DFT results

According to DFT-PBE, TaNbVC2 (space group R3m) has a volume of 12.0 Å³ per atom. According to rev-vdW-DF2, Sn$_{2}$Si$_{4}$C$_{5}$Ge (space group No. 156) (+2% biaxial strain parallel to (0001)) (remark: doubtful) has a density of states within about 0.4 eV of the Fermi level of 0.175 states/eV per atom. According to DFT-PBE, AlH3 (space group R-3c) has a bulk modulus of 28 GPa. Measurements on AlH3 (R-3c) find a bulk modulus of 47.9 GPa (298 K, DAC XRD compression). According to PET-MAD-S 1.6 (machine-learned potential), Cd$_{3}$Zn$_{3}$S$_{5}$Se (space group No. 25) (pressure: 4 GPa) has a volume of 17.9 Å³ per atom. According to GFN1-xTB (tight binding), GaAl$_{2}$P$_{2}$As (space group No. 44) (shear strain of +1.5% between the [001] and [100] directions) has an energy relative to the unstrained cell of 0.710 meV/atom and a shear stress of 0.694 GPa. At the DFT-r2SCAN level, tausonite (SrTiO$_{3}$) shows a volume of 12.0 Å³ per atom. Experiment gives SrTiO3 (Pm-3m) a volume of 11.91 Å³/atom (diffraction). At the Stillinger-Weber (force field) level, Cd$_{2}$HgS$_{3}$ (space group No. 156) (+1% biaxial strain parallel to (0001)) shows a volume of 25.3 Å³ per atom. At the DFT (LDA) level, LiCdH$_{2}$ (space group No. 123) shows a density of states within about 0.2 eV of the Fermi level of 0.165 states/eV per atom and a mean Fermi velocity of 9.439 10⁵ m/s. According to DFT-r2SCAN, ordered Cd$_{0.8}$Zn$_{0.2}$O (space group No. 139) has a calculated band gap of 0.00 eV. As measured, Cd0.8Zn0.2O (alloy, Fm-3m) has an optical gap of 2.52 eV (film, Optical gap). At the LDA+U level, Ge3TiO8 (space group C2/m) (on the lattice of Ge3SiO8) shows a calculated band gap of 2.25 eV. According to DFT-PBE, ordered Sr$_{0.5}$Ca$_{0.5}$NbO$_{3}$ (space group No. 123) (remark: without LO-TO splitting) has a top optical phonon of 696 cm⁻¹. At the DFT-PBEsol level, ordered Ga$_{0.375}$Al$_{0.625}$N (space group No. 6) shows a static permittivity of 9.3.